{"formula": "bismuth oxyiodide", "sg": "C2/m, monoclinic", "xc": "rVV10", "V/N [Å³/atom]": 27.3, "experiment": "BiOI (P4/nmm): volume 24.16 Å³/atom (diffraction)"}
{"formula": "TaRh2Cu", "sg": "Fm-3m", "xc": "HSE06", "V/N [Å³/atom]": 14.1}
{"formula": "1T-titanium ditelluride", "case": "uniaxial [1-100] strain of +1.5%", "xc": "SCAN+rVV10", "V/N [Å³/atom]": 27.4, "experiment": "unstrained TiTe2 (P-3m1): volume 26.76 Å³/atom (diffraction)"}
{"formula": "copper telluride Cu3Te", "sg": "Pm-3m, cubic", "xc": "r2SCAN", "V/N [Å³/atom]": 14.9}